Simulation summary

TaPdAl2 [P4/mmm, #123] by DFT (r2SCAN) -> volume 15.3 Å3/atom
CoRh9Pt2 [P4/mmm] by DFT (r2SCAN) -> volume 13.8 Å3/atom
Ni4RuGa5 [P4/mmm] by DFT (r2SCAN) -> volume 12.3 Å3/atom
VAu4 [I4/m] by DFT (r2SCAN) -> volume 17.0 Å3/atom
Sc2Ni21B6 [Fm-3m, #225] by DFT (r2SCAN) -> volume 9.9 Å3/atom; vs lab value: volume 10.25 Å³/atom (293 K, diffraction)
Sr2ZnInN [P21/m, #11] by r2SCAN+rVV10 -> volume 25.3 Å3/atom
Li3PuBr8 [C2/m] by r2SCAN+rVV10 -> volume 27.2 Å3/atom
Li4CrPo3O12 [P2] by DFT (r2SCAN) -> volume 11.8 Å3/atom
Sc2SnSb [Cmcm, #63] by DFT (r2SCAN) -> volume 24.7 Å3/atom
YScPdPt [Amm2] by DFT (r2SCAN) -> volume 20.4 Å3/atom
YCu3O4 [Pm-3n, #223] by r2SCAN+U -> volume 11.0 Å3/atom
AgNi2AuO4 [P-6m2, #187] by r2SCAN+U -> volume 11.5 Å3/atom
CsHgRuBr6 [C2] by r2SCAN+rVV10 -> volume 36.7 Å3/atom
C4H5BK2O7 [P212121, #19] by r2SCAN+rVV10 -> volume 11.2 Å3/atom; vs lab value: volume 11.74 Å³/atom (296 K, diffraction)
CuNiF4 [Cmmm, #65] by r2SCAN+U -> volume 11.1 Å3/atom
Zr3InC2 [P63/mmc, #194] by DFT (r2SCAN) -> volume 16.6 Å3/atom